First-principles data

Formula	Space group	Functional	Remark	Volume [Å³ per atom]	experiment
MnVInB2	C2/m, #12	SevenNet-0 (machine-learned potential)	doubtful: it relaxed to a cell whose proportions differ from the given one's by over 8%	11.1	-
TiCoSi	P-62m	GGA-PBEsol	-	12.6	-
Ga3InN4	Pmc2_1, #26	GFN1-xTB (tight binding)	-	13.9	-
ZrS2	P2_1/c, #14	PET-MAD-S 1.6 (machine-learned potential)	-	20.9	-
Ba2Pt3O8	R-3m, #166	DFT-LDA	-	15.2	-
YLuO3	R3c, #161	MACE-MPA-0 (machine-learned potential)	-	14.2	-
InGaAl2P4	Cm, #8	GGA-PBEsol	-	21.5	-
Pd3Ru2PtSi3	Amm2, #38	GGA-PBEsol	-	14.0	-
CdO	Fm-3m, #225	DFT-LDA	-	12.4	volume = 12.95 Å³/atom (diffraction)
WMo2	P-3m1, #164	DFT-LDA	-	15.2	-
Bi3SbTe6	Cm, #8	PET-OMAD-S+D3(BJ) (machine-learned potential)	-	31.1	-
reidite (ZrSiO4)	-	rigid-ion Morse (force field)	-	9.9	volume = 10.09 Å³/atom (diffraction)